First-principles data

When ordered Mg0.625Cd0.125Zn0.25O (P4/mmm) (under 2.5 GPa) is calculated with HSE06, the cell length a is 3.045 Å, the cell parameter along the c axis is 17.12 Å, the mass density is 5.155 g/cc, the average nearest-neighbor distance is 2.077 Å, the shortest O–X distance (X in the first shell) is 2.044 Å and the longest O bond length in the first coordination shell is 2.354 Å.
We ran r2SCAN on RuPb2 (I4/mcm) (at 6 GPa) and found that its cell length a is 6.533 Å, its cell parameter along the c axis is 5.822 Å, its mass density is 13.78 g/cc, its average nearest-neighbor distance is 2.841 Å, its shortest Ru–X distance (X in the first shell) is 2.841 Å and its longest Ru bond length in the first coordination shell is 2.911 Å.
We ran PBEsol on Gd1 K1 Te2 (R-3m) (+0.8% [0001] uniaxial strain) and found that its cell length a is 4.453 Å, its cell parameter along the c axis is 24.46 Å, its mass density is 5.355 g/cc, its average nearest-neighbor distance is 3.192 Å, its shortest Te–X distance (X in the first shell) is 3.093 Å and its longest Te bond length in the first coordination shell is 3.488 Å. Experimentally, unstrained Gd1 K1 Te2 (R-3m) has a = 4.497 Å (single crystal, single-crystal X-ray diffraction).
When HfAg5 (P4/mmm) is calculated with r2SCAN, the cell length a is 2.961 Å, the cell parameter along the c axis is 12.30 Å, the mass density is 11.06 g/cc, the average nearest-neighbor distance is 2.905 Å, the shortest Ag–X distance (X in the first shell) is 2.889 Å and the longest Ag bond length in the first coordination shell is 2.999 Å.
When Al2 B4 Hf3 (R32) (-0.8% [1-100] uniaxial strain) is calculated with r2SCAN, the cell length a is 5.960 Å, the cell parameter along the c axis is 10.79 Å, the mass density is 9.449 g/cc, the average nearest-neighbor distance is 2.100 Å, the shortest B–X distance (X in the first shell) is 1.777 Å and the longest B bond length in the first coordination shell is 1.783 Å.
We ran r2SCAN on Sn5S2SeTe2 (C2/m) and found that its cell length a is 14.26 Å, its lattice parameter b is 4.296 Å, its cell parameter along the c axis is 10.49 Å, its mass density is 5.872 g/cc, its average nearest-neighbor distance is 2.951 Å and its angle between the a and c axes of the conventional cell is 119.2 degrees.
We ran r2SCAN on ZnCdSSe (Cm) and found that its cell length a is 15.12 Å, its lattice parameter b is 4.048 Å, its cell parameter along the c axis is 7.088 Å, its mass density is 4.997 g/cc, its average nearest-neighbor distance is 2.424 Å and its angle between the a and c axes of the conventional cell is 117.8 degrees.
When Cl (Cmce) (at 8 GPa) is calculated with HSE06+D3, the cell length a is 5.571 Å, the lattice parameter b is 3.764 Å, the cell parameter along the c axis is 7.693 Å, the mass density is 2.919 g/cc, the average nearest-neighbor distance is 1.966 Å and the shortest Cl–X distance (X in the first shell) is 1.966 Å. Experiment gives Cl (Cmce) a = 6.18, b = 4.417, c = 8.171 Å (55 K, diffraction, on the paper's own axes). Experiment gives Cl2 (solid, Cmce) at ambient pressure a density of 2.03 g/cm³ (solid state).
We ran r2SCAN on Hf1 O4 Si1 (I4_1/amd) ((001) biaxial strain, ε = -1.5%) and found that its cell length a is 6.483 Å, its cell parameter along the c axis is 6.031 Å, its mass density is 7.089 g/cc, its average nearest-neighbor distance is 1.695 Å, its shortest Hf–X distance (X in the first shell) is 2.082 Å and its longest Hf bond length in the first coordination shell is 2.279 Å. In experiments on unstrained Hf1 O4 Si1 (hafnon (zircon type), I41/amd), a = 6.572, c = 5.963 Å (synthetic) and the density is 6.97 g/cm³.
We ran r2SCAN on F6 Fr2 Ga1 Na1 (Fm-3m) and found that its cell length a is 8.833 Å, its mass density is 6.292 g/cc, its average nearest-neighbor distance is 2.222 Å and its average distance between each F atom and its closest neighbour is 1.922 Å.
We ran HSE06 on Sn1 Sr4 Te5 (R-3m) and found that its cell length a is 4.693 Å, its cell parameter along the c axis is 57.56 Å, its mass density is 5.023 g/cc and its average nearest-neighbor distance is 3.309 Å.
When Co1 Nb10 Rh1 (C2/m) ((100) biaxial strain, ε = -1.5%) is calculated with PBEsol, the cell length a is 9.217 Å, the lattice parameter b is 6.379 Å, the cell parameter along the c axis is 7.003 Å, the mass density is 9.270 g/cc, the average nearest-neighbor distance is 2.690 Å and the shortest Co–X distance (X in the first shell) is 2.674 Å.
When CuInTe2 (I-42d) (-1% biaxial strain in the (110) plane) is calculated with HSE06, the cell length a is 6.243 Å, the cell parameter along the c axis is 12.40 Å, the mass density is 5.958 g/cc, the average nearest-neighbor distance is 2.646 Å, the shortest Cu–X distance (X in the first shell) is 2.595 Å and the longest Cu bond length in the first coordination shell is 2.603 Å. In the lab, unstrained CuInTe2 (chalcopyrite, I-42d) shows a = 6.179, c = 12.365 Å (298 K) and a density of 6.1 g/cm³.
When Bi2 Hf1 Mg1 O6 (R3) is calculated with r2SCAN, the cell length a is 5.723 Å, the cell parameter along the c axis is 14.33 Å, the mass density is 8.783 g/cc and the average nearest-neighbor distance is 2.089 Å.
When CsNdS2 (P63/mmc) is calculated with PBEsol, the cell length a is 4.160 Å, the cell parameter along the c axis is 15.79 Å, the mass density is 4.788 g/cc, the average nearest-neighbor distance is 2.972 Å, the shortest S–X distance (X in the first shell) is 2.810 Å and the longest S bond length in the first coordination shell is 2.810 Å. As measured, it has a = 4.205 Å.
We ran r2SCAN on Ni1 Ti1 Zr2 (P4/mmm) and found that its cell length a is 3.171 Å, its cell parameter along the c axis is 7.216 Å, its mass density is 6.613 g/cc and its average nearest-neighbor distance is 2.827 Å.